First-principles data

rigid-ion Morse (force field) run on TiO2 in P3221, #154, +1.5% isotropic strain within the (0001) plane finished: cell volume per atom = 19.4 Å^3/atom; vs measured: unstrained TiO2 (P42/mnm): volume = 10.41 Å³/atom (diffraction)
DFT (PBE) run on Ti2Ni3C4 in P63/mmc, #194 finished: largest local spin magnetic moment μ_spin = 0.000 μ_B